With GFN1-xTB (tight binding), we obtain for TaNb₃Se₆ (Pm, no. 6) (+2% equibiaxial strain in (001)) a volume per atom of 18.6 Å³ per atom.
With PBEsol+D3, we obtain for ferroelectric sodium nitrite (uniaxially strained by +2% along [010]) a theoretical lowest direct band-gap energy E_dir of 2.464 eV. As measured, unstrained NaNO2 (Imm2) has an optical gap of 3.14 eV (293.15 K, optical absorption edge).
Calculations on TaNb₂VO₁₀ (Pm, no. 6) with r²SCAN yield a shortest V–neighbor distance in the first coordination shell of 1.600 Å and a longest center-to-vertex distance in the V coordination polyhedron of 2.023 Å.
With revPBE, we obtain for MgZn₂O₃ (P3m1, no. 156) (P3m1 chemical order, 17% hetero-pairs) (remark: doubtful: it includes the strain energy of another functional's geometry) an energy relative to the P63mc ordering of 2.132 meV per atom.
With GGA-PBEsol, we obtain for SrRu₂As₂ (I4/mmm, no. 139) (uniaxially strained by -3% along [100]) (remark: without LO-TO splitting) a maximum zone-center phonon frequency (no LO-TO splitting) of 291 cm⁻¹.
Calculations on BaPbRu₂O₆ (I-42m, no. 121) with LDA yield a density of electronic states g(E) within roughly 0.2 eV on either side of the Fermi level of 0.720 states/eV per atom, a degree of spin polarisation around E_F of -3.28 % and a largest local magnetic moment (spin contribution) of 0.719 Bohr magnetons.
Calculations on LaGa₂ (P6/mmm, no. 191) with GGA-PBEsol yield a lattice parameter a of 4.295 Å, a c of 4.369 Å, a mass density of 6.621 g/cm3 and an average distance from each atom to its closest neighbor of 2.755 Å. Experimentally, LaGa2 (P6/mmm) has a = 4.32, c = 4.396 Å (AlB2 type).
With GGA-PBEsol, we obtain for W₂MoSi₆ (C222, no. 21) (-2% equibiaxial strain in (001)) a lattice parameter a of 4.488 Å, a b lattice parameter of 7.782 Å, a c of 6.686 Å, a mass density of 8.991 g/cm3, an average distance from each atom to its closest neighbor of 2.562 Å and a shortest W–neighbor distance in the first coordination shell of 2.583 Å.
Calculations on HfSiO4 (P-421m) (at 10 GPa) with r²SCAN yield an electron effective mass of 1.62 m0.
Calculations on Sc2PBr2Cl (Pmmm) (+1% biaxial strain in the (010) plane) with GGA-PBE yield a density of electronic states g(E) within roughly 0.2 eV on either side of the Fermi level of 0.340 states/eV per atom, a strain energy of 2.121 meV per atom and a mean in-plane stress σ_∥ (positive = tensile) of 1.416 GPa.
Calculations on 1T-titanium ditelluride (P-3m1, no. 164) with HSE yield a theoretical VBM–CBM gap of 0.00 eV. In the lab, it shows a band gap of 0 eV (metallic, no gap).
With GGA-PBEsol, we obtain for HfZrSi₂O₈ (I-4m2, no. 119) (-1.5% equibiaxial strain in (110)) a volume per atom of 10.7 Å³ per atom.
Calculations on KAgVF₆ (F-43m, no. 216) with GGA-PBE yield a formation enthalpy of -2.47 eV/atom.
Calculations on InGa₃AlAs₅ (C2, no. 5) (C2 chemical order, 40% hetero-pairs) with GGA-PBEsol yield a volume per atom of 23.8 Å³ per atom.
Calculations on Y₃TiO₆ (P-62m, no. 189) (+1% equibiaxial strain in (0001)) with GGA-PBEsol yield a net magnetic moment μ of 0.08 μB/atom.
Calculations on α-iron(III) fluoride ((0001) in-plane biaxial strain of +3%, no out-of-plane cell relaxation) with HSE03 yield a largest local magnetic moment (spin contribution) of 4.148 Bohr magnetons. When unstrained FeF3 (rhombohedral, R-3c) is measured, the ordered moment is 4.45 μB (for Fe, neutron diffraction).